Calculations on Cd3SSeTe (space group Imm2) with DFT (PBEsol) yield an enthalpy of formation of -0.51 eV per atom.
Calculations on Al3GaTeSe2S (space group Pm) with rev-vdW-DF2 (remark: doubtful: it includes the strain energy of another functional's geometry) yield an enthalpy of formation of -0.66 eV per atom.
Calculations on Cs2RbWCl6 (space group Fm-3m) with DFT (PBEsol) yield an enthalpy of formation of -1.43 eV per atom.
Calculations on Hf4ZnAlO2 (space group P-6m2) with DFT (PBEsol) (remark: doubtful: it relaxed to a cell whose proportions differ from the given one's by over 8%) yield an enthalpy of formation of -1.27 eV per atom.
Calculations on Ga5B3N6As2 (space group P3m1) with r2SCAN-L (remark: doubtful: it includes the strain energy of another functional's geometry) yield an enthalpy of formation of -0.22 eV per atom.
Calculations on CaV2Ga4 (space group I4/mmm) with DFT (PBEsol) yield an enthalpy of formation of -0.34 eV per atom.
Calculations on Zr2PbAsTe2 (space group P-4m2) with r2SCAN+D3(BJ) yield an enthalpy of formation of -0.80 eV per atom.
With DFT (PBEsol), we obtain for ZrZnCu4 (space group F-43m) an enthalpy of formation of -0.18 eV per atom.
With DFT (PBEsol), we obtain for Co4HfZrSi4 (space group Cmmm) an enthalpy of formation of -0.86 eV per atom.
Calculations on Ti3Ni2Ga (space group P4/mmm) with DFT (PBEsol) yield an enthalpy of formation of -0.42 eV per atom.
Calculations on Zr3AgZn2 (space group P4mm) with PBEsol+SOC (remark: doubtful: it includes the strain energy of another functional's geometry) yield an enthalpy of formation of -0.17 eV per atom.
With RPA@r2SCAN, we obtain for cristobalite-type PNO (space group I212121) an enthalpy of formation of -1.15 eV per atom. When PNO (alloy, I-42d) is measured, the formation enthalpy is -371.7 kJ/mol (298 K, high-temperature solution calorimetry in sodium molybdate melt).
With DFT (PBEsol), we obtain for Pb2Zn2SSe3 (space group R3m) an enthalpy of formation of -0.46 eV per atom.
Calculations on Ga2Al2PBi3 (space group Amm2) with optB86b-vdW (remark: doubtful: it includes the strain energy of another functional's geometry) yield an enthalpy of formation of -0.01 eV per atom.
With PET-OMat-S (machine-learned potential), we obtain for Mg2Pb5S4Se3 (space group R3m) an enthalpy of formation of -0.74 eV per atom.
With DFT (r2SCAN), we obtain for SnPb2SSeTe (space group Amm2) an enthalpy of formation of -0.50 eV per atom.
With DFT (r2SCAN), we obtain for Cu2Ga2SeTe3 (space group C2) an enthalpy of formation of -0.39 eV per atom.
With DFT (r2SCAN), we obtain for IrCoCuAl (space group F-43m) an enthalpy of formation of -0.28 eV per atom.
With hybrid DFT (HSE06), we obtain for LaPdGeN (space group P4/nmm) (remark: doubtful: it includes the strain energy of another functional's geometry) an enthalpy of formation of -1.02 eV per atom.
Calculations on Ta2V4C3 (space group P3m1) with r2SCAN-L (remark: doubtful: it includes the strain energy of another functional's geometry) yield an enthalpy of formation of -0.54 eV per atom.
With BEEF-vdW, we obtain for In2Si2Te3S3 (space group Cm) an enthalpy of formation of -0.41 eV per atom.
Calculations on Hg3SSe2 (space group P31m) with hybrid DFT (HSE06) yield an enthalpy of formation of -0.29 eV per atom.
With SevenNet-l3i5 (machine-learned potential), we obtain for LaGe (space group Pnma) an enthalpy of formation of -0.86 eV per atom.
With DFT (r2SCAN), we obtain for Zr6NiIn2 (space group P-62m) an enthalpy of formation of -0.33 eV per atom.